DFT results

Sb2S3 [P2_1/m, #11]
functional: r²SCAN
θD from elastic constants: 194.1 K
expt.: Sb2S3 (orthorhombic, Pnma): Debye temperature 310 K

YPt2Ge2 [P4/nmm], at 3 GPa
functional: HISS+SOC
density of electronic states g(E) within roughly 0.2 eV on either side of the Fermi level: 0.384 states/eV per atom

CuFeCl3I [P1, #1]
functional: SevenNet-l3i5 (machine-learned potential)
remark: not the ground state
formation energy from the elements: -0.66 eV per atom

TlNaBi2Ti4O12 [Amm2]
functional: HSE
volumetric mass density: 6.314 g cm⁻³
mean nearest-neighbour (NN) spacing: 1.951 Å
lattice parameter a: 7.563 Å
unit cell dimension b: 7.534 Å
cell parameter along the c axis: 9.498 Å
⟨d⟩ from the Tl site to its 12 NNs: 2.991 Å

Ni3As2SnP5 [P2_1/m, #11]
functional: GGA-PBE
maximum site-projected spin moment: 0.000 μB

Ba2Ag6In [P-3m1, #164]
functional: r²SCAN
R at 589 nm: 65.97 %
index of refraction at 589 nm: 1.733
imaginary part of the refractive index at 589 nm: 3.592
index of refraction at 193 nm: 0.960
imaginary part of the refractive index at 193 nm: 1.512

SiBi4Se7 [P-3m1, #164]
functional: rVV10
second-order elastic constant C33: 49.79 GPa
second-order elastic constant C44: 26.01 GPa
νH: 0.250

Fe2Co3 [R-3m]
functional: PET-OMat-S (machine-learned potential)
average volume per atom: 11.3 Å^3/atom

PbCO3 [Pmmn]
functional: r2SCAN+rVV10
lattice parameter a: 5.074 Å
unit cell dimension b: 5.236 Å
cell parameter along the c axis: 4.533 Å
volumetric mass density: 7.368 g cm⁻³
mean nearest-neighbour (NN) spacing: 1.560 Å
min. C–1NN distance: 1.289 Å
expt.: PbCO3 (cerussite, Pnma): density 6.6 g/cm³ (298 K)

WPt7 [Fm-3m, #225]
functional: r²SCAN
remark: doubtful
density of electronic states g(E) within roughly 0.2 eV on either side of the Fermi level: 1.268 states/eV per atom

Mg6Pd8ZnCd [Cmmm, #65]
functional: r²SCAN
volumetric mass density: 7.822 g cm⁻³
mean nearest-neighbour (NN) spacing: 2.715 Å
lattice parameter a: 6.037 Å
unit cell dimension b: 13.71 Å
cell parameter along the c axis: 6.028 Å
⟨d⟩ from the Pd site to its 12 NNs: 2.830 Å

La3Te4 [I-43d], +2% uniaxial strain along [110]
functional: r²SCAN
density of electronic states g(E) within roughly 0.4 eV on either side of the Fermi level: 0.785 states/eV per atom
strain energy Es: 2.132 meV atom⁻¹
uniaxial stress (tension positive): 0.898 GPa

Ca2AuCu4As3 [P-4m2]
functional: r²SCAN
density of electronic states g(E) within roughly 0.2 eV on either side of the Fermi level: 0.299 states/eV per atom

Zr2PtS6 [P-31m], +2% biaxial strain in the (0001) plane, other dimensions held
functional: rev-vdW-DF2
strong optical absorption onset E_onset at 10 μm⁻¹: 1.463 eV
R at 589 nm: 38.79 %
index of refraction at 589 nm: 3.340
imaginary part of the refractive index at 589 nm: 1.729
index of refraction at 193 nm: 1.856
imaginary part of the refractive index at 193 nm: 1.620

CdZrSi2O7 [C2, #5], uniaxial [100] strain of -1.5%
functional: r²SCAN
hole effective mass (harmonic mean over directions): 2.416 m0
strain energy Es: 1.793 meV atom⁻¹
uniaxial stress (tension positive): -2.943 GPa

ScVMo4 [C2/m]
functional: GGA-PBEsol
average volume per atom: 15.5 Å^3/atom

SnTe2 [P2_1/c, #14]
functional: DFT-LDA
remark: doubtful: the gap is so narrow that the bands may be crossed or inverted
calculated direct band gap: 0.403 eV

La2ZrScGa4 [P4/mmm, #123]
functional: r²SCAN
density of electronic states g(E) within roughly 0.2 eV on either side of the Fermi level: 0.649 states/eV per atom

Ba2NCl [R-3m, #166]
functional: GLLB-SC
hole effective mass (harmonic mean over directions): 1.909 m0

La4Ti3O12 [R-3]
functional: TM
average volume per atom: 12.3 Å^3/atom
expt.: volume 12.33 Å³/atom (diffraction)

Mn5Co [P-62m, #189]
functional: r2SCAN-L
density of electronic states g(E) within roughly 0.2 eV on either side of the Fermi level: 1.257 states/eV per atom

Cd3Zn2Se2Te3 [R3m, #160], shear strain of +6.75% between the [1-100] and [0001] directions
functional: r²SCAN
mean nearest-neighbour (NN) spacing: 2.629 Å
min. Zn–1NN distance: 2.455 Å
longest center-to-vertex distance in the Zn coordination polyhedron: 2.694 Å

Ag4Cd2SiGeS8 [Pm], -1% biaxial strain in the (001) plane
functional: GLLB-SC
calculated band-gap energy: 2.11 eV

Ti7CoCu8 [Pmm2, #25], uniaxial [001] strain of -1.5%
functional: WC
density of electronic states g(E) within roughly 0.4 eV on either side of the Fermi level: 0.696 states/eV per atom

YZnAl [P6_3/mmc, #194]
functional: r²SCAN
volumetric mass density: 4.872 g cm⁻³
mean nearest-neighbour (NN) spacing: 2.747 Å
lattice parameter a: 4.439 Å
cell parameter along the c axis: 14.48 Å
⟨d⟩ from the Al site to its 3 NNs: 2.564 Å

NiTl2F6 [P-3m1]
functional: PET-MAD-S 1.6 (machine-learned potential)
average volume per atom: 14.9 Å^3/atom

Mn2Ga5 [P4/mbm, #127], pressure: 6 GPa
functional: GGA-PBEsol
lattice parameter a: 8.562 Å
cell parameter along the c axis: 2.619 Å
volumetric mass density: 7.930 g cm⁻³
mean nearest-neighbour (NN) spacing: 2.555 Å
min. Ga–1NN distance: 2.524 Å
longest center-to-vertex distance in the Ga coordination polyhedron: 2.804 Å
expt.: Mn2Ga5 (κ, Hg5Mn2 type, P4/mbm) at ambient pressure: a = 8.8, c = 2.69 Å

SrTi2HfO6 [P-6m2]
functional: rMS-RPBEl
magnetization M: 0.18 μB per atom

Y4In2O [P2_1/m, #11], biaxial ε∥ = +2%, (001) plane
functional: SOGGA11
density of electronic states g(E) within roughly 0.4 eV on either side of the Fermi level: 0.582 states/eV per atom

PtSn4 [Ccce], +1.5% shear strain between [010] and [001]
functional: TM
density of electronic states g(E) within roughly 0.2 eV on either side of the Fermi level: 0.315 states/eV per atom

K2HfHF5 [Amm2, #38], pressure: 16 GPa
functional: HSE
average volume per atom: 11.3 Å^3/atom

CaIrO3-type Al2O3
functional: GW (G₀W₀@r2SCAN)
calculated direct band gap: 7.467 eV
expt.: Al2O3 (α, R-3c): band gap 8.7 eV (single crystal)